DFT results

[r2SCAN meta-GGA] tetragonal Nb2TiNi (P4mm) (remark: doubtful): mean Fermi speed = 2.219 10⁵ m/s
[DFT (PBEsol)] hexagonal CrN (P-6m2): elastic tensor component C13 = 172.6 GPa, elastic tensor component C33 = 1013 GPa, elastic tensor component C44 = 195.0 GPa, Hill-averaged Poisson ratio = 0.232, speed of sound (longitudinal, polycrystalline) = 10.22 km s⁻¹, transverse sound velocity v_t of the polycrystalline aggregate = 6.033 km s⁻¹; vs measured: CrN (Fm-3m): Poisson's ratio = 0.22 (film)